First-principles data

According to PBEsol, MgBi₂TiO₆ in R3̄, #148 has a mean atomic volume of 12.2 Å³/atom. At the PBE+D3(BJ) level, In₄TeSe₂S in P3m1, #156 shows a mean atomic volume of 30.1 Å³/atom. At the PBEsol level, Ba₂PbSnO₆ in Fm3̄m, #225 shows a mean atomic volume of 14.9 Å³/atom. According to MACE-MPA-0 (machine-learned potential), IrRhCu₆ in P6̄m2, #187 has a mean atomic volume of 12.7 Å³/atom. According to PET-MAD-S 1.6 (machine-learned potential), Ni₂AgCuAl₂ in Amm2, #38 (+2.4% biaxial strain in the (001) plane) has a mean atomic volume of 15.5 Å³/atom. According to r2SCAN, rock-salt PbSe in Fm-3m has a mean atomic volume of 29.5 Å³/atom. In the lab, it shows a volume of 28.67 Å³/atom (298 K, diffraction). According to PET-MAD-S 1.6 (machine-learned potential), In3AlGaAs5 in Cm (-1% uniaxial strain along [010]) has a mean atomic volume of 25.9 Å³/atom. At the MACE-MPA-0 (machine-learned potential) level, NbWMo₆ in Pmmm, #47 shows a mean atomic volume of 16.0 Å³/atom. According to PBE, LuAlO3 in P63/mmc has a mean atomic volume of 11.7 Å³/atom. At the PBE level, TaSiCSn in P3m1, #156 shows a mean atomic volume of 16.3 Å³/atom. At the MACE-MPA-0 (machine-learned potential) level, Ba₃ZrTi₂O₉ in P4mm, #99 (+3% uniaxial strain along [100]) shows a mean atomic volume of 14.2 Å³/atom. According to MACE-MPA-0 (machine-learned potential), TiTaSi4 in F222 (at 12 GPa) has a mean atomic volume of 13.5 Å³/atom. At the r2SCAN+D3(BJ) level, NbW2MoSe8 in Pmm2 shows a mean atomic volume of 20.8 Å³/atom. According to WC, Zn₂LaTaN₄ in I4̄m2, #119 (at 6 GPa) has a mean atomic volume of 12.4 Å³/atom. According to PBE, NbNiAl₂ in I4/mmm, #139 has a mean atomic volume of 14.7 Å³/atom. According to PBE, ordered TaSi₀.₅Ge₀.₅ in Immm, #71 has a mean atomic volume of 16.4 Å³/atom.